Calculations on B1 LaAs (-0.5% uniaxial strain parallel to [111]) with PBEsol yield a strain energy Es of 0.173 meV per atom and a uniaxial stress σ (positive in tension) of -0.374 GPa. Calculations on TiTaAl4 [Imma, #74] (under biaxial strain of +0.8% in the (100) plane) with PBEsol yield a lattice parameter along the a axis of 3.907 angstrom, a b-axis lattice constant of 3.965 angstrom, a unit-cell edge length c of 24.55 angstrom, a D_calc of 5.881 g/cm³, an average nearest-neighbor distance ⟨dNN⟩ of 2.716 angstrom and a distance from tantalum to the closest atom in its first coordination shell of 2.738 angstrom. With PBE, we obtain for bcc Fe [Im-3m, #229] (initial structure: Fmmm) an elastic stiffness coefficient c12 of 152.2 GPa, an elastic stiffness coefficient c44 of 96.46 GPa, a maximum local spin moment of 2.162 Bohr magnetons and an E − E_bcc of 1.33 meV per atom. When Fe (Im-3m) is measured, the C12 is 135 GPa (bcc), the C44 is 114 GPa (single crystal, 300 K) and the ordered moment is 2.18 μB (for Fe, net of 3d and 4s parts, neutron diffraction). Calculations on TaNb4CN4 [Amm2, #38] (external pressure of 4 GPa) with PET-OMat-S (machine-learned potential) yield a V/N of 11.1 A^3/atom. With GW (G0W0 from PBE), we obtain for ScInN2 [R-3m, #166] (under biaxial strain of +2% in the (10-10) plane) a calculated band-gap energy of 2.27 eV. With PBEsol, we obtain for beta-CrPO4 [Cmcm, #63] (under biaxial strain of -3% in the (001) plane) (remark: not the ground state) a magnetic moment per atom of 0.50 μB/atom. With PBEsol, we obtain for Hf3ZrO8 [P-4m2, #115] a calculated minimum direct energy gap of 4.396 eV. With PBE+D3(BJ), we obtain for BaBiSe2Br [I4mm, #107] an electronic DOS in a window of about ±0.2 eV centered on the Fermi energy of 0.258 states/eV per atom, an elastic stiffness coefficient c11 of 47.38 GPa, an elastic stiffness coefficient c12 of 34.78 GPa, an elastic stiffness coefficient c13 of 7.59 GPa, an elastic stiffness coefficient c33 of 32.58 GPa and an elastic stiffness coefficient c44 of -8.77 GPa. With PET-OMAD-S (machine-learned potential), we obtain for AuCuSb [Pmm2] (-1.5% biaxial strain in the (001) plane) a strain energy Es of 1.042 meV per atom and an average in-plane stress (σxx + σyy)/2 (tensile > 0) of -0.474 GPa. Calculations on InGaN2 [P3m1, #156] with PBEsol (remark: without LO-TO splitting) yield a highest optical phonon frequency at Γ of 646 cm⁻¹. With PBEsol, we obtain for RbGeBrI2 [Cm] a V/N of 38.8 A^3/atom. With PBEsol, we obtain for MgBeO2 [P3m1] (+1.5% uniaxial strain along [1-100]) a lattice parameter along the a axis of 3.035 angstrom, a unit-cell edge length c of 4.804 angstrom, a D_calc of 2.862 g/cm³, an average nearest-neighbor distance ⟨dNN⟩ of 1.714 angstrom, a distance from beryllium to the closest atom in its first coordination shell of 1.587 angstrom and a maximum distance from Be to its first-shell neighbors of 1.587 angstrom. With MACE-MPA-0 (machine-learned potential), we obtain for NbVC [P4/nmm] a Voigt–Reuss–Hill shear modulus of 146.3 GPa, a modulus of elasticity (Hill average) of 373.1 GPa, an elastic stiffness coefficient c11 of 472.3 GPa, an elastic stiffness coefficient c12 of 224.0 GPa, an elastic stiffness coefficient c13 of 148.0 GPa and an elastic stiffness coefficient c33 of 502.0 GPa. Calculations on β-Ti with PBE yield a V/N of 17.1 A^3/atom. Experiment gives it a volume of 17.68 Å³/atom (298 K, diffraction). With HSE06, we obtain for 3R-MoS2 [R3m, #160] a calculated band-gap energy of 1.33 eV. Calculations on Ti3AlC2 [P6_3/mmc, #194] with PBEsol yield an electronic DOS in a window of about ±0.4 eV centered on the Fermi energy of 0.319 states/eV per atom. Calculations on InTe [P63/mmc] (-3.6% biaxial strain in the (0001) plane) with r2SCAN+D3(BJ) yield a strain energy Es of 22.18 meV per atom and an average in-plane stress (σxx + σyy)/2 (tensile > 0) of -2.815 GPa. With PBE+D3(BJ), we obtain for VCl2 [C2/m, #12] (under biaxial strain of +1.5% in the (001) plane) a V/N of 20.5 A^3/atom. With PBEsol, we obtain for fluorite-type SrCl2 [Fm-3m] a V/N of 27.5 A^3/atom. In the lab, it shows a volume of 28.30 Å³/atom (diffraction). Calculations on CrVO4-type FeVO4 with PBEsol yield an E_f of -1.88 eV atom⁻¹. In experiments on FeVO4 (P-1), the formation enthalpy is -277.72 kcal/mol (298 K). With PET-OMat-S (machine-learned potential), we obtain for antiperovskite Sc3InN (under biaxial strain of -0.5% in the (001) plane) a strain energy Es of 0.678 meV per atom and an average in-plane stress (σxx + σyy)/2 (tensile > 0) of -1.213 GPa. Calculations on Ir2ZnGa2 [I4/mmm] with PBE yield a V/N of 16.0 A^3/atom. Calculations on a two-dimensional crystal of CoBrCl with r2SCAN yield a VBM depth below vacuum of 6.71 eV. Calculations on R-phase BiFeO3 (under biaxial strain of -0.75% in the (0001) plane) with PBE yield a relative change in the (0001) interplanar spacing of 0.558 %. With PBEsol, we obtain for GeS [R3m] (-2% uniaxial strain along [0001]) (remark: doubtful) a maximum distance from Ge to its first-shell neighbors of 2.783 angstrom. Calculations on Ge3C [Cm, #8] with GFN1-xTB (tight binding) yield a compression modulus of 85 GPa. Calculations on WC-type MoN [P-6m2, #187] with PBEsol yield a lattice parameter along the a axis of 2.846 angstrom, a unit-cell edge length c of 2.827 angstrom, a D_calc of 9.207 g/cm³ and an average nearest-neighbor distance ⟨dNN⟩ of 2.168 angstrom. As measured, MoN (P-6m2) has a = 2.87, c = 2.81 Å (Bh). As measured, MoN (phase not stated) has a density of 9180 kg/m³. Calculations on Ge5Si7 [P3m1, #156] with r2SCAN+rVV10 yield a calculated minimum direct energy gap of 0.991 eV. Calculations on orthorhombic ZnSiN2 with PBE yield a D_calc of 4.772 g/cm³, an average nearest-neighbor distance ⟨dNN⟩ of 1.828 angstrom, a lattice parameter along the a axis of 5.283 angstrom, a b-axis lattice constant of 6.310 angstrom, a unit-cell edge length c of 5.073 angstrom and an average Si-site bond length (4 nearest neighbors) of 1.759 angstrom. Experimentally, ZnSiN2 (Pna21) has a = 5.246, b = 6.28, c = 5.022 Å (powder XRD, on the paper's own axes). With rev-vdW-DF2, we obtain for Sn6S [P-31c] an E_f of -0.08 eV atom⁻¹. With PET-OMat-S (machine-learned potential), we obtain for PtAg2Cu3 [P4mm, #99] an E_f of -0.01 eV atom⁻¹. With PBEsol, we obtain for Au2In3Sb [R3m, #160] (under biaxial strain of -1.5% in the (0001) plane) (remark: doubtful) a strain energy Es of 2.352 meV per atom.